Computed values

crystal  symmetry  system  theory  electron affinity [eV]  measured
BaAg2S2(11-20)  P-3m1  8.6 Å film  GGA-PBEsol  2.97  -
ordered Ge0.25Si0.75(100)  C2/m  19.0 Å film, hydrogen-capped  GGA-PBE  3.76  -
Na2Bi2S3Te  Cm  (010) surface, 4.2 Å film  GGA-PBE  2.83  -
α-copper indium diselenide(110)  -  8.2 Å film  LDA  4.60  CuInSe2 (chalcopyrite, I-42d): electron affinity 4.7 eV
CdHgZn3S5(11-20)  R3m  3.9 Å film  GGA-PBEsol  3.85  -
Ga2Al3As5  Cm  (11-20) surface, 4.0 Å film  HSE06  3.43  -
CuPt-ordered In0.5Ga0.5Sb(11-20)  -  4.4 Å film  PBE+D3(BJ)  3.77  -
ordered GaP0.4As0.6(010)  Cm  3.9 Å film  GGA-PBEsol  3.75  -
MgO  F-43m  (110) surface, 11.2 Å film  HSE06@PBE  2.26  MgO (rocksalt, Fm-3m): electron affinity 0.85 eV (300 K)
β-gallium selenide  P63/mmc  two-dimensional crystal, 4 layers  PBE+rVV10L  4.16  GaSe (phase not stated): electron affinity 3.35 eV
beta-indium monoselenide  -  two-dimensional crystal, 2 layers  r2SCAN+D3(BJ)  4.42  InSe (layered, R3m): electron affinity 4.45 eV (few layers)
hafnium silicate(010)  Cmmm  9.8 Å film  BLYP  5.57  -
GaAlAsSb  P3m1  (11-20) surface, 8.5 Å film  GGA-PBE  3.93  -
HfNF  Pmn21  (100) surface, 6.6 Å film  HSEsol  2.41  -
CdHgZnTe3  Imm2  (010) surface, 9.0 Å film  HSE06@PBE  3.71  -
tetragonal SrTiO3  I4/mcm  (100) surface, 5.5 Å film  GGA-PBEsol  2.39  SrTiO3 (perovskite, Pm-3m): electron affinity 4.1 eV